Calculated properties

r2SCAN run on tetragonal Pd3As (I-4) finished: G = 24.5 GPa, modulus of elasticity = 69.9 GPa, Poisson's ratio ν = 0.43, density ρ = 10.7 g cm⁻³, bulk modulus −V(∂P/∂V) = 163 GPa, elastic anisotropy (universal index) = 1.4 [observed: density = 10.88 g/cm³ (tetragonal, synthetic)]
r2SCAN run on orthorhombic Ga3Sr2Ge (Fmmm) finished: G = 44.1 GPa, modulus of elasticity = 103 GPa, Poisson's ratio ν = 0.17, density ρ = 5.02 g cm⁻³, bulk modulus −V(∂P/∂V) = 49.4 GPa, elastic anisotropy (universal index) = 0.48
r2SCAN+rVV10 run on tetragonal MgAg2SiSe4 (I-42m) finished: 4d-projected electron count per Ag site in the occupied bands = 9.9, centre of gravity of the occupied Ag 4d states with respect to the top of the valence band = -3.30 eV, 3p-projected electron count per Si site in the occupied bands = 2.2, 4p-projected electron count per Se site in the occupied bands = 4.9, centre of gravity of the occupied Se 4p states with respect to the top of the valence band = -2.97 eV
r2SCAN+U run on monoclinic Ru2Fe2Sr8O13 (C2/m) finished: largest local spin moment inside an integration sphere = 3.69 Bohr magnetons
r2SCAN run on LiYbCu2P2 (P-3m1) finished: ω_p = 2.74 eV, root mean square (RMS) electron velocity on the Fermi surface = 2.32 ×10⁵ m/s, ρ_0λ product = 19.7 ×10⁻¹⁶ Ω m², smallest principal plasma frequency = 2.49 eV, highest plasma frequency ω_p in any direction = 2.85 eV, ρλ along the most favorable axis = 19.6 ×10⁻¹⁶ Ω m²
r2SCAN run on HfZrTiIn (P4/nmm) finished: E_f = -0.18 eV atom⁻¹
HSE06 run on triclinic Pu2HCl8 (P-1) finished: theoretical E_gap = 0.34 eV
r2SCAN run on FeZn13 (C2/m) finished: volume = 14.1 A^3/atom [observed: volume = 14.66 Å³/atom (293 K, diffraction)]
r2SCAN run on tetragonal Sn2AuCuSr (I-4m2) finished: Sr 4d PDOS at E_F (states/eV/Sr atom) = 0.31, Cu 3d PDOS at E_F (states/eV/Cu atom) = 0.11, Au 5d PDOS at E_F (states/eV/Au atom) = 0.091, Sn 5s PDOS at E_F (states/eV/Sn atom) = 0.046, Sn 5p PDOS at E_F (states/eV/Sn atom) = 0.40
r2SCAN run on ZrAl5 (Cmmm) finished: 4d-projected electron count per Zr site in the occupied bands = 3.5, occupied Zr 4d band center relative to the Fermi level = -2.50 eV, 3p-projected electron count per Al site in the occupied bands = 2.1, occupied Al 3p band center relative to the Fermi level = -4.15 eV
r2SCAN run on triclinic AuPd6H3 (P1) finished: real part ε_1 of the complex permittivity for 633 nm light = -8.5, dielectric loss factor ε″ at 633 nm wavelength = 18
r2SCAN+rVV10 run on LuCmTe3 (Cmcm) finished: E_f = -1.54 eV atom⁻¹
HSE06 run on monoclinic Sn2PbRb2Se4 (C2/m) finished: theoretical minimum direct band gap = 1.25 eV, theoretical fundamental gap including spin–orbit effects = 1.09 eV, theoretical smallest direct gap including spin–orbit coupling (SOC) = 1.15 eV
r2SCAN run on monoclinic AgPt4B (C2/c) finished: interband contribution to ε_2 at 0.5 eV = 87, interband contribution to ε_2 at 0.75 eV = 59, interband contribution to ε_2 at 1 eV = 41, interband contribution to ε_2 at 1.25 eV = 33, interband contribution to ε_2 at 1.5 eV = 29, interband contribution to ε_2 at 2 eV = 17
r2SCAN run on orthorhombic Rh2Y2La (Cmcm) finished: La–Rh nearest-neighbor distance = 2.80 angstrom, Y–Rh nearest-neighbor distance = 2.81 angstrom
r2SCAN run on monoclinic Sn2Co2Ca (C2/m) finished: volume = 20.5 A^3/atom
r2SCAN run on orthorhombic SnIrNi14 (Amm2) finished: resistivity–mean free path product along the worst axis = 12.5 ×10⁻¹⁶ Ω m², degree of transport spin polarisation = 50 %
r2SCAN run on tetragonal Rh5TaSc2B2 (P4/mbm) finished: real part ε_1 of the complex permittivity for 633 nm light = 10, dielectric loss factor ε″ at 633 nm wavelength = 18
r2SCAN run on TiMo3As4 (Pm) finished: electric field gradient (EFG) V_zz at titanium nuclei = -1.40 ×10²¹ V/m², electric field gradient asymmetry η at the titanium nucleus = 0.95, magnitude of e²qQ/h at the Ti site = 8.36 MHz, highest Ti NQR frequency = 1.62 MHz
r2SCAN+U+rVV10 run on KHgMnBr6 (P-31c) finished: net magnetization = 0.16 T, spin polarisation P(E_F) = 100 %
r2SCAN run on tetragonal Zn2LaBa (P4/mmm) finished: ⟨V_Bader⟩(Ba) = 30.8 Å^3, ⟨V_Bader⟩(La) = 26.2 Å^3, ⟨V_Bader⟩(Zn) = 31.3 Å^3
r2SCAN run on tetragonal AuPd9Nb2 (P4/mmm) finished: 4d-projected electron count per Nb site in the occupied bands = 3.9, occupied Nb 4d band center relative to the Fermi level = -3.52 eV, 4d-projected electron count per Pd site in the occupied bands = 9.2, occupied Pd 4d band center relative to the Fermi level = -3.35 eV, 5d-projected electron count per Au site in the occupied bands = 9.7, occupied Au 5d band center relative to the Fermi level = -4.00 eV
r2SCAN run on orthorhombic Ni3Er2Si5 (Ibam) finished: perceptual lightness L* = 75, a* (CIELAB colour) = 1, CIE b* = 0.00, metric chroma C*_ab = 1
r2SCAN run on tetragonal Al3Ni12Hf (P4/mmm) finished: D(E_F) = 0.55 per eV per atom